Calculations on Fe5GaGe2 (space group I4/mmm) with r²SCAN yield a particle elongation (Gibbs–Wulff construction) of 1.08, a degree of flatness of the equilibrium particle shape of 1, a weighted surface energy of the Wulff shape of 1.25 J m⁻², a nanoparticle formation energy (size 5 nm) of 0.148 eV per atom and a sphericity of the Wulff shape of 0.90.
Calculations on Ga3AlO6 (space group #148) with HSE yield a net magnetization of 0.00 Bohr magnetons per atom.
Calculations on TaMnSi (space group Pnma) with r²SCAN yield a maximum atomic magnetic moment μ_max of 2.24 μ_B, a μ0M of 0.58 T, a Fermi-level spin polarization magnitude of 31 % and a ferromagnetic stabilization energy relative to the lowest competing magnetic order of 41 meV per magnetic atom.
Calculations on CsInB2N2 (space group #187) with r2SCAN+rVV10 yield a volume of 23.8 Å³ per atom.
With r²SCAN, we obtain for Rb7Cu5Nb4O4Te12 (space group #132) a ρ of 4.37 g cm⁻³, a formation energy ΔEcp relative to the most competing phases of 87 meV per atom and a cohesive energy Ec of 3.84 eV per atom.
With r²SCAN, we obtain for a MnTiO4(100) slab (space group #65) (on: anion) an E_ads(H) on an anion of -1.25 eV.
Calculations on the (0001) surface of CsNb3O6 (space group R-3) with r2SCAN+rVV10 yield a surface energy γ of 0.42 J m⁻².
Calculations on KFeO2 (space group P213) with GGA-PBEsol yield an enthalpy of formation of -1.51 eV per atom. When KFeO2 (Pbca) is measured, the formation enthalpy is -691 kJ/mol (298 K, thermochemical tables).